Computed values

PbZnS2 in P3m1 by DFT (PBEsol) -> volume 20 Å³/atom
β-Co by DFT (PBE) -> density of states within about 0.2 eV of the Fermi level 1.192 states/eV per atom, mean Fermi velocity 3.674 10⁵ m/s, spin polarisation near the Fermi level -74.48 %, largest spin moment on one atom 1.642 μB, Drude plasma energy (mean over directions) 7.424 eV, resistivity times mean free path, ρλ (mean over directions) 4.562 10⁻¹⁶ Ω m² [experiment: Co (P63/mmc): plasma energy 3.97 eV (Drude fit by eye to infrared optical constants), product of resistivity and mean free path 12.2 10⁻¹⁶ Ω m² (film, by Fuchs' model, Fuchs-Sondheimer fit of resistivity against thickness); Co (cubic close-packed (fcc), nanocrystalline, Fm-3m): ordered moment 1.8 μB (film, 21.6 nm, for Co, 300 K, SQUID magnetometry)]